According to HSE06, GdVO$_4$ in I4$_1$/amd has an elastic stiffness constant C$_{33}$ of 317 GPa, an elastic stiffness constant C$_{44}$ of 46.9 GPa and an elastic stiffness constant C$_{66}$ of 15.5 GPa. At the HSEsol level, Pb$_5$Ge$_3$O$_{11}$ in P3 shows an elastic stiffness constant C$_{33}$ of 83.2 GPa, an elastic stiffness constant C$_{44}$ of 20.5 GPa and an elastic stiffness constant C$_{66}$ of 21.8 GPa. As measured, it has a C33 of 93 GPa (298 K, ultrasonic pulse superposition), a C44 of 22.4 GPa (298 K, ultrasonic pulse superposition) and a C66 of 21.3 GPa (298 K, ultrasonic pulse superposition). According to PBE0, Re$_2$P in Pnma has an elastic stiffness constant C$_{33}$ of 545 GPa, an elastic stiffness constant C$_{44}$ of 250 GPa and an elastic stiffness constant C$_{66}$ of 210 GPa. At the BEEF-vdW level, Na$_3$Li(SO$_4$)$_2$·6H$_2$O in R3c shows an elastic stiffness constant C$_{33}$ of 54.2 GPa, an elastic stiffness constant C$_{44}$ of 13.0 GPa and an elastic stiffness constant C$_{66}$ of 14.8 GPa. According to rVV10, perovskite KZnF$_3$ has an elastic stiffness constant C$_{33}$ of 133 GPa, an elastic stiffness constant C$_{44}$ of 31.9 GPa and an elastic stiffness constant C$_{66}$ of 31.9 GPa. When KZnF3 (Pm-3m) is measured, the C44 is 38.1 GPa. According to revPBE, cubic perovskite KMnF$_3$ has an elastic stiffness constant C$_{33}$ of 85.7 GPa, an elastic stiffness constant C$_{44}$ of 23.2 GPa and an elastic stiffness constant C$_{66}$ of 23.2 GPa. Experiment gives it a C44 of 27.27 GPa (perovskite, 293 K, sound velocity). At the BEEF-vdW level, R-phase BiFeO$_3$ shows an elastic stiffness constant C$_{33}$ of 118 GPa, an elastic stiffness constant C$_{44}$ of 24.5 GPa and an elastic stiffness constant C$_{66}$ of 43.2 GPa. Measurements on it find a C44 of 40 GPa (by acoustic pump-probe spectroscopy, on a single crystal). According to B3LYP, tetragonal zircon BiVO$_4$ in I4$_1$/amd has an elastic stiffness constant C$_{33}$ of 276 GPa, an elastic stiffness constant C$_{44}$ of 37.9 GPa and an elastic stiffness constant C$_{66}$ of 12.4 GPa. According to LDA, α-quartz-type GaAsO$_4$ has an elastic stiffness constant C$_{33}$ of 102 GPa, an elastic stiffness constant C$_{44}$ of 24.3 GPa and an elastic stiffness constant C$_{66}$ of 13.3 GPa. In the lab, GaAsO4 (P3121) shows a C33 of 103.5 GPa (single crystal, Brillouin spectroscopy), a C44 of 30.7 GPa (single crystal, Brillouin spectroscopy) and a C66 of 19.12 GPa (single crystal, Brillouin spectroscopy). According to PBE0, nichromite (NiCr$_2$O$_4$) has an elastic stiffness constant C$_{33}$ of 260 GPa, an elastic stiffness constant C$_{44}$ of 87.3 GPa and an elastic stiffness constant C$_{66}$ of 87.3 GPa. In the lab, it shows a C44 of 83.5 GPa (spinel). According to revPBE, kagome-staircase Ni$_3$V$_2$O$_8$ has an elastic stiffness constant C$_{33}$ of 201 GPa, an elastic stiffness constant C$_{44}$ of 58.0 GPa and an elastic stiffness constant C$_{66}$ of 54.0 GPa. According to MS2, B1 TaC has an elastic stiffness constant C$_{33}$ of 786 GPa, an elastic stiffness constant C$_{44}$ of 185 GPa and an elastic stiffness constant C$_{66}$ of 185 GPa. When TaC (Fm-3m) is measured, the C44 is 190 GPa (B1, single crystal, neutron data). At the SCAN level, famatinite-type Cu$_3$SbSe$_4$ shows an elastic stiffness constant C$_{33}$ of 84.8 GPa, an elastic stiffness constant C$_{44}$ of 31.9 GPa and an elastic stiffness constant C$_{66}$ of 29.7 GPa. At the rVV10 level, rock salt PbTe shows an elastic stiffness constant C$_{33}$ of 109 GPa, an elastic stiffness constant C$_{44}$ of 13.5 GPa and an elastic stiffness constant C$_{66}$ of 13.5 GPa. When it is measured, the C44 is 13.43 GPa (altaite, 298 K). At the r²SCAN level, antifluorite Na2S in Fm-3m shows an elastic stiffness constant C$_{33}$ of 57.9 GPa, an elastic stiffness constant C$_{44}$ of 19.3 GPa and an elastic stiffness constant C$_{66}$ of 19.3 GPa. Experimentally, Na2S (Fm-3m) has a C44 of 21.3 GPa (antifluorite). According to HSEsol, rock-salt HfC in Fm-3m has an elastic stiffness constant C$_{33}$ of 560 GPa, an elastic stiffness constant C$_{44}$ of 197 GPa and an elastic stiffness constant C$_{66}$ of 197 GPa. Measurements on it find a C44 of 180 GPa. According to optB88-vdW, chalcopyrite CuInSe2 in I-42d has an elastic stiffness constant C$_{33}$ of 71.4 GPa, an elastic stiffness constant C$_{44}$ of 28.7 GPa and an elastic stiffness constant C$_{66}$ of 28.8 GPa. At the HSE06 level, rock salt YbSe shows an elastic stiffness constant C$_{33}$ of 119 GPa, an elastic stiffness constant C$_{44}$ of 28.6 GPa and an elastic stiffness constant C$_{66}$ of 28.6 GPa. According to B3LYP, CuCrO$_2$ in R$\bar{3}$m has an elastic stiffness constant C$_{33}$ of 454 GPa, an elastic stiffness constant C$_{44}$ of 33.3 GPa and an elastic stiffness constant C$_{66}$ of 84.6 GPa. When CuCrO2 (R-3m) is measured, the C33 is 470 GPa (experimental value quoted from Aktas et al.). According to LAK, chalcopyrite CdSnAs$_2$ has an elastic stiffness constant C$_{33}$ of 69.6 GPa, an elastic stiffness constant C$_{44}$ of 34.8 GPa and an elastic stiffness constant C$_{66}$ of 34.0 GPa. At the PBE0 level, Ti$_2$GaN in P6$_3$/mmc shows an elastic stiffness constant C$_{33}$ of 324 GPa, an elastic stiffness constant C$_{44}$ of 134 GPa and an elastic stiffness constant C$_{66}$ of 136 GPa. At the r2SCAN+D3 level, mullite-type BiMn$_2$O$_5$ shows an elastic stiffness constant C$_{33}$ of 296 GPa, an elastic stiffness constant C$_{44}$ of 85.7 GPa and an elastic stiffness constant C$_{66}$ of 73.0 GPa. According to PBE+D3, epsilon-FeSi in P2$_1$3 has an elastic stiffness constant C$_{33}$ of 427 GPa, an elastic stiffness constant C$_{44}$ of 168 GPa and an elastic stiffness constant C$_{66}$ of 168 GPa. In experiments on FeSi (P213), the C44 is 125.2 GPa (single crystal, 300 K). At the PBE level, skutterudite CoAs$_3$ shows an elastic stiffness constant C$_{33}$ of 243 GPa, an elastic stiffness constant C$_{44}$ of 77.1 GPa and an elastic stiffness constant C$_{66}$ of 77.1 GPa.